First-principles data

According to PBEsol, Pd3 Si4 Y2 Zn1 (space group P4̄m2) (+2% biaxial strain in the (001) plane) has a density of states N(E) averaged over approximately E_F ± 0.2 eV of 0.301 states/eV per atom, a strain energy of 5.342 meV atom⁻¹ and a mean in-plane stress (negative in compression) of 2.681 GPa.
According to r2SCAN+D3(BJ), C₇H₃ClN₂O₂ (space group P1̄) (-1.6% uniaxial strain along [010]) has a computed band gap E_g of 2.90 eV.
At the r2SCAN level, Na2NbVS4 (space group P-6m2) shows a bulk modulus B_0 of 82 GPa.
At the HSE06 level, ordered Cu₂Al₀.₅Ga₀.₅ (space group Pmmm) shows an atomic volume of 12.8 Å³/atom.
At the PET-MAD-S 1.6 (machine-learned potential) level, ordered TiGa₀.₅Al₁.₅ (space group R3̄m) (on the lattice of Hf2GaAl3) shows a bulk modulus B_0 of 77 GPa.
According to PBEsol+DMFT, S5 Te3 V2 W2 (space group P3m1) (on the lattice of W2Mo2S5Te3) has a largest screened d-shell local moment in the paramagnetic phase of 0.675 μ_B, a largest instantaneous d-shell magnetic moment of 1.928 μ_B and an effective mass enhancement of 1.602.
According to PBEsol, TiCoCu (space group P4/nmm) has a net magnetization of 0.16 μB/atom.
At the HSEsol level, MgZnGe (space group P63/mmc) shows an atomic volume of 18.4 Å³/atom.
According to r2SCAN, Ge2 Ti1 W2 (space group P4/mbm) has a density of 11.99 g/cc, an average distance from each atom to its closest neighbor of 2.591 Å, a unit cell dimension a of 6.846 Å, a c-axis lattice parameter of 3.315 Å and an average distance from the W site to its 6 nearest neighbors of 2.604 Å.
At the r2SCAN level, Ca1 O3 Pt1 (space group Cmcm) (+2.25% shear strain between [100] and [010]) shows an average distance from each atom to its closest neighbor of 2.082 Å, a d_min(O–first shell) of 2.019 Å and a longest O–X distance (X = first-shell neighbor) of 2.060 Å.
According to SCAN, Sc3InO6 (space group R3) (remark: doubtful) has a direction-averaged hole mass m_h (harmonic mean) of 2.369 m_0.
According to rev-vdW-DF2, As1 Se1 (space group P2₁/c) (at 6 GPa) has an atomic volume of 21.6 Å³/atom. Measurements on As1 Se1 (P21/c) at ambient pressure find a volume of 26.68 Å³/atom (diffraction).